{"formula": "VTiGe", "sg": "P4/nmm", "xc": "GGA-PBEsol", "electronic density of states near the Fermi level (within about 0.4 eV) [states/eV per atom]": 0.596}
{"formula": "In5Co (100)", "sg": "I4/mcm", "case": "3.5 Å film", "xc": "r²SCAN", "remark": "doubtful", "electronic density of states near the Fermi level (within about 0.4 eV) [states/eV per atom]": 0.526}
{"formula": "W3NbSe4Te4", "sg": "P3m1", "case": "Ga-on-W substitution (site 2 of 3), 1 in 9", "xc": "HSE", "electronic density of states near the Fermi level (within about 0.4 eV) [states/eV per atom]": 0.310}
{"formula": "Ni3Si (100)", "sg": "I4/mmm", "case": "7.0 Å film", "xc": "r2SCAN+rVV10", "electronic density of states near the Fermi level (within about 0.2 eV) [states/eV per atom]": 1.028}
{"formula": "CuAu3", "case": "(0001)-oriented slab, about 12 Å thick ({0001} on the underlying hexagonal axes), with Ag for the outermost Au", "xc": "vdW-DF-cx", "remark": "doubtful", "electronic density of states near the Fermi level (within about 0.2 eV) [states/eV per atom]": 0.505}
{"formula": "InPt2Y2 (100)", "sg": "P4/mbm", "case": "3.8 Å film", "xc": "r2SCAN+SOC", "electron work function [eV]": 2.68}
{"formula": "YCa8", "sg": "I4/mmm", "case": "neutral interstitial O, 27-atom cell", "xc": "r²SCAN", "largest displacement magnitude among host-lattice atoms [Å]": 0.426}
{"formula": "InPt8 (100)", "sg": "I4/mmm", "case": "16.8 Å film", "xc": "r2SCAN+SOC", "electronic density of states near the Fermi level (within about 0.2 eV) [states/eV per atom]": 1.047}
{"formula": "ordered Al0.75Ga0.25Sb", "sg": "P-43m", "xc": "PBE0", "calculated energy band gap [eV]": 1.75}
{"formula": "GeSc2Te4", "sg": "R3m", "case": "P-on-Te substitution (site 1 of 4), 25% P", "xc": "r2SCAN+rVV10", "electronic density of states near the Fermi level (within about 0.4 eV) [states/eV per atom]": 0.242}
{"formula": "TiIr2Ga", "sg": "P4/mmm", "case": "neutral Ga-on-Ti antisite, 32-atom cell", "xc": "GGA-PBEsol", "electronic density of states near the Fermi level (within about 0.4 eV) [states/eV per atom]": 0.394}
{"formula": "perovskite CrScO3", "case": "neutral vacancy on the Cr sublattice, 40-atom cell", "xc": "RS-DDH", "remark": "not the ground state", "calculated largest spacing between adjacent energy levels near the Fermi level [eV]": 0.976, "calculated energy of the lowest unoccupied state relative to the highest occupied state [eV]": 0.938, "total magnetic moment per cell [Bohr magnetons]": 18, "maximum local spin moment [Bohr magnetons]": 2.570}
{"formula": "Bi2ZnBa2", "sg": "Ibam", "xc": "LDA", "remark": "doubtful: it includes the strain energy of another functional's geometry", "ΔHf [eV atom⁻¹]": -0.79}
{"formula": "Hf2Mg3", "sg": "R-3m", "case": "W-on-Hf substitution, 1 in 14", "xc": "r2SCAN+SOC", "electronic density of states near the Fermi level (within about 0.4 eV) [states/eV per atom]": 0.608}
{"formula": "CaMg4Pd2", "sg": "P42/mnm", "xc": "r2SCAN+rVV10", "ΔHf [eV atom⁻¹]": -0.44}
{"formula": "RuTaO4", "sg": "I41md", "xc": "MACE-MPA-0 (machine-learned potential)", "compression modulus [GPa]": 239}
{"formula": "Cu9ScCa2 (100)", "sg": "C2/m", "case": "8.2 Å film", "xc": "vdW-DF2", "electron work function [eV]": 3.58}
{"formula": "1T-TiS2", "xc": "r2SCAN+rVV10", "a [Å]": 3.410, "c lattice constant [Å]": 5.743, "experiment": "a = 3.408, c = 5.701 Å (CdI2 type)"}
{"formula": "ordered Ge0.75Si0.25", "sg": "Pmc21", "case": "neutral vacancy on the Ge sublattice (site 2 of 3), 32-atom cell, Ge-rich", "xc": "MS1", "remark": "doubtful: it includes the strain energy of another functional's geometry", "defect formation enthalpy ΔHf [eV]": 3.17}
{"formula": "Au5Sb3", "sg": "Pmm2", "case": "neutral Au on the Sb site (site 3 of 3), 32-atom cell, Au-rich", "xc": "PET-MAD-S 1.6 (machine-learned potential)", "defect formation enthalpy ΔHf [eV]": 0.42}
{"formula": "Al2BP2As", "sg": "P3m1", "xc": "TM", "harmonic mean of the directional hole effective masses [mₑ]": 0.290}
{"formula": "Bi2MnSr", "sg": "C2", "xc": "HISS", "maximum local spin moment [Bohr magnetons]": 4.510, "experiment": "Bi2MnSr (I4/mmm): ordered moment 3.75 μB (for Mn, at 10 K, by neutron diffraction, on a single crystal)"}
{"formula": "Cs4HClBr2", "sg": "P2/m", "case": "Te-on-Cl substitution, 1 in 4", "xc": "r²SCAN", "remark": "doubtful", "maximum local spin moment [Bohr magnetons]": 0.783}
{"formula": "Co8FeCr3", "sg": "Cm", "xc": "r²SCAN", "average volume per atom [Å³ per atom]": 10.2}